DFT results

tetragonal Al2 Pt1 (space group P4/mmm) by DFT (PBEsol) => average DOS within approximately ±0.2 eV of the Fermi level 0.426 states/eV per atom, shear modulus (VRH average) 46.68 GPa, Young's modulus E in the Hill approximation 125.5 GPa, elastic constant C11 232.7 GPa, elastic constant C12 38.12 GPa, elastic constant C13 125.0 GPa
GeSi2O6 (space group C2) by DFT (PBE) => mean atomic volume 13.7 Å³ per atom
K3Au3Sb2 (space group R-3m), +1.5% uniaxial strain along [0001] by DFT (PBE) => ⟨ε⊥⟩ -0.497 %
chalcopyrite MgSiN2, under 5 GPa by DFT (PBE) => static dielectric constant 8.7 [experiment: MgSiN2 (Pna21) at ambient pressure: static permittivity 9.5 (powder)]